Task: estimate the HSE result for wurtzite-stannite MgCu2SiSe4.
Answer: atomic volume 22.3 Å^3/atom
When it is measured, the volume is 21.98 Å³/atom (293 K, diffraction).

Q: What does PET-OMAD-S (machine-learned potential) give for cubic IrAgCuGa in F-43m?
A: The atomic volume is 13.8 Å^3/atom.